Computed values

Bi2SiZn (I-42d) by Meep, on r2SCAN+rVV10 → wire-grid extinction ratio at 365 nm 42.0 dB, wire-grid transmittance at 365 nm 62 %
Bi2Ru (Pnnm) by r2SCAN → density 11.94 g/cm³, cohesive energy 3.54 eV/atom, states at Fermi level 0.077 per eV per atom
AlB2-type magnesium diboride (P6/mmm) by r2SCAN → phonon-limited resistivity at 300 K along the best direction in r2SCAN 6.28 μΩ cm, ratio of the highest to the lowest resistivity by direction in r2SCAN 1.04, phonon-limited resistivity at 77 K by Ziman's formula in r2SCAN 0.08 μΩ cm, rise of the phonon-limited resistivity with temperature at 300 K in r2SCAN 0.644 % per K, Drude lifetime of the electrons at 300 K in r2SCAN 15.1 fs, plasma energy in r2SCAN 7.10 eV [measured: plasma energy = 6.3 eV (roughly, along c, from the spectral weight below 1.7 eV, at room temperature, by ellipsometry and reflectivity, on a single crystal)]
K5LiNa2Si8 (P21) by HSE06 → calculated least direct gap 2.03 eV
(NO)F·3HF (Cc), (11-2) surface by r2SCAN+rVV10 → surface energy 0.25 J/m2
MgGeN2 (P-4m2), temperature: 300, mass of: Mg, mass: 65.4 by Boltzmann equation in PET-MAD, on a structure that the potential relaxed and DFT didn't, with Mg's mass set to 65.4 → mean lattice thermal conductivity at 300 K by the Boltzmann equation in a learned potential, with one element's mass changed 92.22 W/(m K), lattice thermal conductivity in its best direction at 300 K by the Boltzmann equation in a learned potential, with one element's mass changed 97.66 W/(m K), lattice thermal conductivity in its worst direction at 300 K by the Boltzmann equation in a learned potential, with one element's mass changed 81.35 W/(m K), ratio of the best direction's lattice thermal conductivity to the worst's at 300 K by the Boltzmann equation in a learned potential, with one element's mass changed 1.20, mean lattice thermal conductivity with one isotope of each element at 300 K by the Boltzmann equation in a learned potential, with one element's mass changed 128.29 W/(m K), mean width of the phonons, as a share of their frequency, at 300 K by the Boltzmann equation in a learned potential, with one element's mass changed 0.30 %
Ge2H3Sc2Tb2 (I4/mmm) by r2SCAN → volume 15.6 Å³/atom
Al2GaMg (P4/mmm) by G0W0@r2SCAN → lifetime of electrons at 2 eV by G0W0 11.7 fs, inelastic mean free path of electrons at 2 eV by G0W0 17.1 nm, inelastic mean free path of electrons at 5 eV by G0W0 3.7 nm, lifetime of holes at 2 eV by G0W0 10.4 fs, inelastic mean free path of holes at 2 eV by G0W0 13.4 nm
C8PSi7 (F-43m) by r2SCAN → bulk modulus 229 GPa
CuGe2(331) surface (Fm-3m) by r2SCAN → work function 4.63 eV
CdMgTe4Zn2 (R3m) by DD-r2SCANH with spin-orbit coupling → calculated band gap 1.91 eV
InLi2Pt (F-43m), wavelength: 633, thickness: 10 by PBEsol → least plasma energy over polarisations 7.10 eV, ratio of the second-greatest to the greatest of the three principal plasma energies 1, reflectance at 633 nm 80 %, plasmonic quality −ε1/ε2 at 633 nm 2.05, lightness L* 88, redness a* 0.00
CoFeGeMn (P42/mmc) by revTPSS → formation energy -0.27 eV/atom
LaS2Te4Y (Amm2) by r2SCAN+rVV10 → difference between the highest and the lowest plasma frequency 7.97 eV
Ag3GaIn8(110) surface (P422) by PBEsol → work function 4.12 eV
Rb4O (P2/c) by phonons alone in r2SCAN, at 300 K (remark: relaxed again to a volume 9% larger than its try's) → mean free path of electrons at 300 K in r2SCAN, with any correction for spin-orbit coupling 27.0 nm, phonon-limited resistivity at 300 K in r2SCAN, with any correction for spin-orbit coupling 18.96 μΩ cm